ordered Zn0.2Cd0.8S0.2Se0.8 in Imm2; r²SCAN; me* 0.11 m0
silver zinc phosphate in I-4; GGA-PBEsol; me* 0.43 m0
Ca2Y4SO7 in R3m; r²SCAN-L; me* 0.77 m0
ScInCl4Br2 in C2; rVV10; me* 0.79 m0
ordered K2PtSe0.5S1.5 in C2; r²SCAN; me* 0.66 m0
Be2Cd2HgTe5 in R3m; GGA-PBEsol; me* 0.07 m0
ordered SrSe0.75Te0.25 in I4/mmm; GLLB-SC (remark: doubtful); me* 0.41 m0
Fr2AsIBr4 in I4mm; r²SCAN; me* 0.94 m0
HgHfO3 in R-3c; rev-vdW-DF2; me* 0.38 m0
ordered AlP0.4Sb0.2As0.4 in C2; rMGGAC (remark: doubtful); me* 0.33 m0
KMgAuSe2 in P2/c; optB88-vdW; me* 0.35 m0
BaAl2Po4 in I422; GGA-PBEsol; me* 0.24 m0
HgZn3S3Se in R3m; GGA-PBEsol; me* 0.10 m0
arsenic sulfoiodide in P2_1/m; rVV10; me* 0.22 m0
CdLa2PbO6 in R3; r²SCAN; me* 0.58 m0
Ba2SrPbTe4 in P2/m; DFT-LDA (remark: doubtful); me* 0.41 m0
MgCd2STe2 in I-4m2; rSCAN; me* 0.16 m0
ordered Rb0.5Na0.5Mg0.75Zn0.25As in Fmm2; rev-vdW-DF2; me* 0.08 m0
BaMgTeSe in Pm; PBEsol+D3(BJ); me* 0.51 m0
cadmium thiogallate (CdGa2S4); DFT-LDA; me* 0.21 m0; vs experiment: electron mass 0.19 m_e (single crystal, in the basal plane, 10 K, analysis of measured exciton spectra)
Rb2TeO4 in I4/mmm; DFT-LDA; me* 0.63 m0
MgSnSe3 in R-3; MS-PBEl; me* 0.08 m0
ordered Mg2Si0.5Ge0.5O4 in F-43m; SCAN; me* 0.38 m0
Ba2MgCl6 in P-62m; r²SCAN+D3(BJ); me* 0.56 m0
Ba4Te3O in Pm-3m; HSE; me* 0.38 m0
Hg4Mg2SeTe5 in Cm; r²SCAN; me* 0.04 m0
Li2CrInO4 in C2/m; PBEsol+SOC; me* 0.54 m0
FrAgCu2TeSe in C2/m, m/n superlattice, m = 2, n = 2; r²SCAN; me* 0.49 m0
GeHfN2O in Cm; HLE17 (remark: doubtful); me* 0.57 m0
Cd2HgMgSe4 in Pmm2; GGA-PBEsol; me* 0.06 m0
RbLi2F3 in I4/mmm; HSE; me* 0.56 m0
Mg2AuAlTe4 in I-42m; GGA-PBEsol; me* 0.11 m0